Computed values

Task: estimate the r²SCAN result for Ti₃Mn₂MgO₈ (space group R3̄m, No. 166).
Answer: atomic volume 11.1 Å³ per atom

Q: What does r2SCAN+rVV10 give for zinc-blende MnSe?
A: The G-modulus is 14 GPa and the elastic modulus (E) is 39 GPa.

Q: What does r²SCAN give for CuMg(CO3)2 (space group P-1)?
A: The calculated band-gap energy is 1.15 eV.

Q: What does r²SCAN give for WCsIF₆ (space group R3m, No. 160)?
A: The atomic volume is 26.4 Å³ per atom.

Q: What does r²SCAN give for V₂GeC (space group P6₃/mmc, No. 194)?
A: The mass density is 6.60 g/cm3, the cohesive energy is 5.75 eV atom⁻¹ and the N(EF) is 0.62 per eV per atom.
In the lab, V2GeC (P63/mmc) shows a density of 6.49 g/cm³ (theoretical density from lattice parameters).

Q: What does r²SCAN give for Al₂KPS₆ (space group I422, No. 97)?
A: The atomic volume is 27.5 Å³ per atom.

Q: What does GGA-PBE give for Eu₄O₃Br₂ (space group P3̄m1, No. 164)?
A: The atomic volume is 22.3 Å³ per atom.

Q: What does r2SCAN+rVV10 give for Cr2MoO6 (space group P42/mnm)?
A: The formation energy per atom is -2.33 eV atom⁻¹.

Q: What does HSE give for K2PdSe2 (space group Immm)?
A: The calculated band-gap energy is 1.67 eV.

Q: What does GGA-PBE give for AlPb₂F₇ (space group Cc, No. 9)?
A: The formation energy per atom is -2.82 eV atom⁻¹.

Q: What does vdW-DF-cx give for NbSe2Cl2 (space group C2/m)?
A: The mass density is 4.64 g/cm3 and the decomposition energy (negative if stable) is -2 meV per atom.

Q: What does r²SCAN give for Y₃SbSe₃ (space group Pm3̄m, No. 221)?
A: The mass density is 5.11 g/cm3 and the cohesive energy is 5.01 eV atom⁻¹.

Task: estimate the HSE result for TaAgO₃ (space group R3̄c, No. 167).
Answer: calculated band-gap energy 3.39 eV

Task: estimate the GGA-PBE result for ReSi (space group Pm3̄m, No. 221).
Answer: magnetic moment per atom 0.00 μ_B/atom

Q: What does r²SCAN give for CaScNi4 (space group F-43m)?
A: The atomic volume is 14.1 Å³ per atom.

Q: What does GGA-PBE give for AlRbF₄ (space group P6₂22, No. 180)?
A: The atomic volume is 25.5 Å³ per atom.
Measurements on AlRbF4 (P4/mbm) find a volume of 13.74 Å³/atom (diffraction).